Simulation summary

YNiSb2 (space group P4/nmm) was studied in r2SCAN, where its volume equals 22 A^3/atom.

PbSr2Li4Ge (space group Pmm2) was studied in r2SCAN, where its volume equals 25 A^3/atom.

Within r2SCAN, Y5RuPt2 (space group Pbam) is found to have a volume of 24 A^3/atom.

Experimentally, BaCo2(AsO4)2 (R-3) has a volume of 13.08 Å³/atom (293 K, diffraction). BaCo2(AsO4)2 (space group R-3) was studied in r2SCAN+U, where its volume equals 13 A^3/atom.

Within r2SCAN, PtNiSi2 (space group P4mm) is found to have a volume of 13 A^3/atom.

In experiments on Ba2Tb2Co4O11 (Pmmm), the volume is 11.95 Å³/atom (diffraction). Ba2Tb2Co4O11 (space group P2) was studied in r2SCAN+U, where its volume equals 12 A^3/atom.

Within r2SCAN+rVV10, Y3Ba2Se6 (space group C2/m) is found to have a volume of 31 A^3/atom.

Within r2SCAN, Ir2La3Ge4 (space group C2/m) is found to have a volume of 23 A^3/atom.

Within r2SCAN, AlZnPtIr (space group P4mm) is found to have a volume of 14 A^3/atom.

Pt3Mg2O8 (space group R-3m) was studied in r2SCAN, where its volume equals 12 A^3/atom.

Within r2SCAN, Zn2CuPd (space group P4/mmm) is found to have a volume of 13 A^3/atom.

Within r2SCAN, Al3CuRu2 (space group Cmmm) is found to have a volume of 13 A^3/atom.

Within r2SCAN+rVV10, Pr7SiBr12 (space group R-3) is found to have a volume of 33 A^3/atom.

Sn2GaCa (space group P4/mmm) was studied in r2SCAN, where its volume equals 25 A^3/atom.

Mn4MoW (space group F-43m) was studied in r2SCAN, where its volume equals 14 A^3/atom.

ZnCrZr2 (space group P4/mmm) was studied in r2SCAN, where its volume equals 18 A^3/atom.

Within r2SCAN+rVV10, Ba2GeBr6 (space group P2_1/c) is found to have a volume of 33 A^3/atom.

Cr2AlB2 (space group P4/mbm) was studied in r2SCAN, where its volume equals 9 A^3/atom.

ThInKBr6 (space group P-31c) was studied in r2SCAN+rVV10, where its volume equals 39 A^3/atom.

UK2CsF8 (space group I4/mmm) was studied in r2SCAN+U, where its volume equals 19 A^3/atom.

Within r2SCAN, Ti6C4As (space group Cmcm) is found to have a volume of 12 A^3/atom.

When Cd2Ba2Sb3 (C2/m) is measured, the volume is 33.44 Å³/atom (170 K, diffraction). Within r2SCAN+rVV10, Cd2Ba2Sb3 (space group C2/m) is found to have a volume of 34 A^3/atom.

PdSrBaSi3 (space group Fmmm) was studied in r2SCAN, where its volume equals 24 A^3/atom.

Hf2MgSc3 (space group P4/mmm) was studied in r2SCAN, where its volume equals 23 A^3/atom.

C16H13ClO3 (space group P-1) was studied in r2SCAN+rVV10, where its volume equals 10 A^3/atom.

VPuCeN4 (space group P-1) was studied in r2SCAN, where its volume equals 13 A^3/atom.

Within r2SCAN+rVV10, SeF (space group P1) is found to have a volume of 20 A^3/atom.

Within r2SCAN, Ga6ZrSc5 (space group Cmmm) is found to have a volume of 19 A^3/atom.

Pt5Rh5Nb2 (space group C2/m) was studied in r2SCAN, where its volume equals 15 A^3/atom.

InZn2Rh4Fe (space group P4/mmm) was studied in r2SCAN, where its volume equals 14 A^3/atom.

Ni4TmP2 (space group P4_2/mnm) was studied in r2SCAN, where its volume equals 12 A^3/atom.

Zn9Cu2Hf3 (space group Immm) was studied in r2SCAN, where its volume equals 15 A^3/atom.